Simulation summary

According to PET-OMat-S (machine-learned potential), BaHfAsPO8 (space group Cm, no. 8) (+2.4% biaxial strain in the (100) plane, other dimensions held) has a ΔE vs. the undeformed cell of 9.272 meV atom⁻¹ and an avg. in-plane stress (+ = tension) of 3.657 GPa. At the LDA level, CuNb (space group Pm-3m) shows a formation energy from the elements of 0.20 eV atom⁻¹. In the lab, AgGaS2 (I-42d) shows a formation enthalpy of -302.8 kJ/mol, or -0.7846 eV/atom (298 K, EMF). According to HSE06, tetragonal silver gallium sulfide has a formation energy from the elements of -0.63 eV atom⁻¹. According to vdW-DF2, LiSr2CuO4 (space group P4/mmm, no. 123) (remark: without LO-TO splitting) has a maximum zone-center phonon frequency (no LO-TO splitting) of 525 cm⁻¹. At the LDA level, FeNi3B4 (space group Pmm2, no. 25) shows a calculated energy gap of 0.00 eV. According to OFR2, rhombohedral perovskite lanthanum gallate (+5.4% shear strain between [0001] and [1-100]) has a harmonic mean of the directional hole effective masses of 1.293 m_0, a ΔE vs. the undeformed cell of 8.756 meV atom⁻¹ and a shear stress component of 4.293 GPa. At the r²SCAN+rVV10 level, V3S2Te4 (space group P3m1) (remark: doubtful) shows a formation energy from the elements of -0.56 eV atom⁻¹. According to r2SCAN, TiTa7 (space group P4/mmm, no. 123) (+2% uniaxial strain along [001]) has a calculated energy gap of 0.00 eV. At the r2SCAN level, beta-MoB (space group Cmcm) (-0.8% uniaxial strain along [010]) shows a maximum first-shell B–neighbour separation r_max of 1.848 Å and a mean ε_trans of 0.225 %. At the r2SCAN level, Pb2BiInS5 (space group Cmc2_1, no. 36) (remark: doubtful) shows an electron band mass of 0.36 m_0. In the lab, unstrained CeCoGeH (P4/nmm) shows a = 4.04, c = 7.735 Å (diffraction). At the r2SCAN level, CeCoGeH (space group P4/nmm) (-0.8% biaxial strain in the (110) plane) shows a unit cell dimension a of 3.963 Å, a lattice parameter c of 7.366 Å, a density ρ of 7.830 g/cc, a mean nearest-neighbour distance of 2.358 Å, a shortest Co–neighbor distance in the first coordination shell of 2.346 Å and a maximum first-shell Co–neighbour separation r_max of 2.346 Å. At the PBEsol level, Cr3PtAu4 (space group P2/m, no. 10) (+2.4% uniaxial strain along [100]) shows a V/N of 15.6 Å3/atom. At the SevenNet-l3i5 (machine-learned potential) level, LaCdPS (space group R-3m) shows a V/N of 25.0 Å3/atom. At the PBEsol level, In3Al2P3As2 (space group R3m, no. 160) (at 4 GPa) shows an electron band mass of 0.36 m_0. At the PBEsol level, Mg6SnSSe6 (space group R3m) shows an electron band mass of 0.28 m_0. According to r2SCAN, Pt5Pd2Zn (space group I4/mmm, no. 139) (-2.4% biaxial strain in the (100) plane) has a DOS within ~0.2 eV of E_F of 0.927 states/eV per atom, a ΔE vs. the undeformed cell of 13.74 meV atom⁻¹ and an avg. in-plane stress (+ = tension) of -6.424 GPa.